According to PBE, the (11-20) surface of SiGe (R-3m) (6.0 Å film, hydrogen-capped) has a calculated direct band gap of 1.434 eV. According to PET-OMat-S (machine-learned potential), a neutral silicon-site vacancy (V_{Si}) (next to 3 Si and 1 Sn) in ordered Sn0.25Si0.75 (R3m, #160) (28-atom supercell, Sn-rich conditions) has a formation energy of 1.71 eV. At the PBEsol level, the (100) surface of MgAg3 (I4/mmm) (8.1 Å film) shows a density of states within about 0.2 eV of the Fermi energy of 0.321 states/eV per atom. At the PBE level, ordered RbCl0.5Br0.5(110) (P4/mmm, #123) (5.8 Å slab) shows a surface formation energy of 0.15 J/m2. At the r²SCAN level, Li2Mg (Cmcm, #63) shows a unit cell dimension b of 10.24 angstrom and a cell length c of 4.941 angstrom. According to LDA, ordered Sr2Mg0.5Zn0.5N2(100) (Cmmm, #65) (8.1 Å slab) (remark: doubtful: it includes the strain energy of another functional's geometry) has a surface formation energy of 0.76 J/m2. At the PBE level, an ultrathin sheet of ordered SiAs0.5P0.5 shows an a of 3.616 angstrom, a unit cell dimension b of 20.96 angstrom and a thickness d from the bottommost to the topmost atom of 4.800 angstrom. At the PBE level, a (10-10) thin film of AlN (thickness: approx. 14 Å) shows a conduction band minimum below the vacuum level of 2.95 eV. At the PBE level, an ultrathin sheet of RhAsI (remark: doubtful) shows a density of states within about 0.4 eV of the Fermi energy of 0.593 states/eV per atom. At the PBE level, rutile RuO2(001) (4.7 Å slab) shows an average distance from each atom to its closest neighbor of 1.878 angstrom, a height difference between the highest and lowest nuclei in the film of 2.981 angstrom and a minimum interatomic distance of 1.855 angstrom. According to r²SCAN, Zr2SiGe3 (Cm) has a calculated bandgap energy of 0.00 eV. At the PBEsol level, alpha-V2O5 (Pmmn, #59) shows an a of 3.535 angstrom, a unit cell dimension b of 11.53 angstrom, a cell length c of 4.296 angstrom, a mass per unit volume of 3.448 g/cc, an average distance from each atom to its closest neighbor of 1.688 angstrom and a minimum interatomic distance of 1.579 angstrom. In experiments on it, a = 11.512, b = 4.371, c = 3.564 Å (alpha, orthorhombic layered, Pmnm setting, X-ray diffraction, on the paper's own axes) and the density is 3.4 g/cm³ (given as relative density).